Q: What does DFT (PBEsol) give for LaF3 in P63/mmc (-1% uniaxial strain along [0001])?
A: The median photon energy of the optical transitions is 11.35 eV, the E(ε) − E(0) is 1.182 meV/atom and the tension-positive uniaxial stress is -2.386 GPa.

Q: What does TPSS give for CsKNaYCl6 in F-43m?
A: The electron effective mass is 1.55 m_0.

Task: estimate the rev-vdW-DF2 result for Al₃Se₂S in P3m1, trigonal.
Answer: elastic constant C33 35.48 GPa, elastic constant C44 9.15 GPa and Hill-averaged Poisson ratio 0.248

Q: What does DD-r2SCANH give for C₇H₅NO₅ in P-1, triclinic (-0.8% biaxial strain in the (100) plane)?
A: The calculated band gap is 5.1 eV.

Task: estimate the rev-vdW-DF2 result for Al2Sn2TeSe in P2/m.
Answer: heat of formation -0.3 eV atom⁻¹

Q: What does PET-MAD-S 1.6 (machine-learned potential) give for Sc₅GeTe₄ in I4/m, tetragonal?
A: The elastic constant C44 is 24.87 GPa, the Hill-averaged Poisson ratio is 0.268, the aggregate compressional wave velocity VP is 4.480 km/s, the isotropic aggregate VS is 2.522 km/s and the Debye temperature derived from elastic moduli is 287.0 K.

Task: estimate the DFT-LDA result for K2NiF4-type Sr₂VO₄ (-1.5% biaxial strain in the (100) plane).
Answer: net magnetic moment μ 0.1 μB/atom

Task: estimate the mTASK result for ScVNO in P4/mmm, tetragonal.
Answer: net magnetic moment μ 0.0 μB/atom

Task: estimate the r2SCAN meta-GGA result for yttrium ruthenium silicide (YRu₄Si₆) in I-42m, tetragonal (-3% uniaxial strain along [110]).
Answer: average transverse strain 0.921 %

Task: estimate the r2SCAN meta-GGA result for SrCaPd2Al4Si2 in C2 (-2.4% biaxial strain in the (100) plane).
Answer: electronic DOS in a window of about ±0.2 eV centered on the Fermi energy 0.259 states/eV per atom and mean biaxial stress (tension positive) -3.939 GPa

Q: What does r2SCAN+D4 give for C₁₈H₁₂Br₄ in P-1, triclinic (at 8 GPa)?
A: The calculated minimum direct band gap is 1.167 eV.

Task: estimate the PET-OMat-S (machine-learned potential) result for Lu4ZrAg5 in P4/mmm.
Answer: incompressibility 75 GPa

Q: What does r2SCAN+D3(BJ) give for Ca₆SO₂F₆ in P-31m, trigonal?
A: The elastic constant C33 is 136.7 GPa, the elastic constant C44 is 58.33 GPa and the Hill-averaged Poisson ratio is 0.279.

Task: estimate the r2SCAN meta-GGA result for CsPdO6Cl in P312 (remark: doubtful).
Answer: hole eff. mass (directional harmonic avg.) 4.017 m_0

Q: What does SevenNet-0+D3(BJ) (machine-learned potential) give for rubidium tin antimonide (Rb₂SnSb₂) in Ibam, orthorhombic?
A: The G_VRH is 6.13 GPa, the E_Hill is 15.98 GPa, the Hill-averaged Poisson ratio is 0.303, the aggregate compressional wave velocity VP is 2.264 km/s, the isotropic aggregate VS is 1.203 km/s and the Debye temperature derived from elastic moduli is 115.3 K.

Task: estimate the HSE06+D3 result for CCl₃F₃Si in C2/m, monoclinic (at 1 GPa).
Answer: lowest ω_opt(Γ) (< 0 if imaginary) 30.57 1/cm

Task: estimate the LDA+U result for Li2HgGeS3Se in Cm.
Answer: calculated minimum direct band gap 1.278 eV

Task: estimate the G0W0+BSE result for HfO2 in Pbcn (+0.75% uniaxial strain along [001]).
Answer: BSE refractive index at 589 nm 2.142
When unstrained HfO2 (phase not stated) is measured, the refractive index is 2.08 (at 480 nm).

Q: What does optB88-vdW give for Ru2CoPt4Ag in P4/mmm?
A: The net magnetic moment μ is 0.5 μB/atom.

Task: estimate the AM05 result for the Co-Ni-In compound CoNi₂In₃ in P-3m1, trigonal.
Answer: net magnetic moment μ 0.1 μB/atom

Q: What does r2SCAN meta-GGA give for manganese boride (MnB₂) in P6/mmm, hexagonal (remark: not the ground state)?
A: The electronic DOS in a window of about ±0.2 eV centered on the Fermi energy is 0.400 states/eV per atom, the mean Fermi velocity ⟨vF⟩ is 3.466 10⁵ m/s, the spin polarization P close to the Fermi level is 51.26 % and the largest on-site spin moment is 2.973 μB.
As measured, it has an ordered moment of 2.6 μB (powder, for Mn, neutron diffraction).

Task: estimate the RPA@r2SCAN result for CaTiH6 in R-3m.
Answer: heat of formation 0.0 eV atom⁻¹

Q: What does r2SCAN+SOC give for Pu2O3 in P-3m1 (+2.4% uniaxial strain along [11-20]) (remark: doubtful)?
A: The electronic DOS in a window of about ±0.2 eV centered on the Fermi energy is 0.873 states/eV per atom.

Task: estimate the DFT (PBEsol) result for Hg₂Be₃Se₃Te₂ in Cm, monoclinic (+1% uniaxial strain along [010]).
Answer: hole eff. mass (directional harmonic avg.) 0.373 m_0, E(ε) − E(0) 0.478 meV/atom and tension-positive uniaxial stress 0.672 GPa

Task: estimate the PBEsol+D3(BJ) result for CH₆BF₄N₃ in R3m, rhombohedral (at 3 GPa) (remark: without LO-TO splitting).
Answer: highest-frequency Γ mode without LO–TO splitting 3472 1/cm

Task: estimate the HSE06+D3(BJ) result for C₆H₂₂Br₄N₂Sn in P-1, triclinic (at 2 GPa) (remark: doubtful).
Answer: hole eff. mass (directional harmonic avg.) 2.296 m_0

Q: What does HSE06@PBE give for hafnium zirconium oxide (HfZr₃O₈) in P1, triclinic (+0.75% biaxial strain in the (001) plane)?
A: The calculated minimum direct band gap is 6.091 eV.

Q: What does r2SCAN meta-GGA give for SrSiNbVO8 in P3?
A: The heat of formation is -2.8 eV atom⁻¹.

Q: What does DFT-LDA give for molybdenum cobalt silicide (MoCo₃Si₅) in I-4m2, tetragonal?
A: The electronic DOS in a window of about ±0.2 eV centered on the Fermi energy is 0.307 states/eV per atom.

Task: estimate the DFT-LDA result for FeSiAl in I4mm.
Answer: average volume per atom 12 Å3/atom

Q: What does PBEsol+DMFT give for the W-Mo compound W₄Mo₃ in I4/mmm, tetragonal?
A: The maximum dynamically screened moment of a d shell in the paramagnetic state is 0.048 μB, the largest equal-time local magnetic moment of any d shell is 1.732 μB and the quasiparticle mass enhancement factor m*/mb is 1.044.

Q: What does DFT-LDA give for the Ti-Pt-Al compound TiPt₂Al₅ in I4/mmm, tetragonal (+2.4% uniaxial strain along [100], other dimensions held)?
A: The electronic DOS in a window of about ±0.2 eV centered on the Fermi energy is 0.316 states/eV per atom.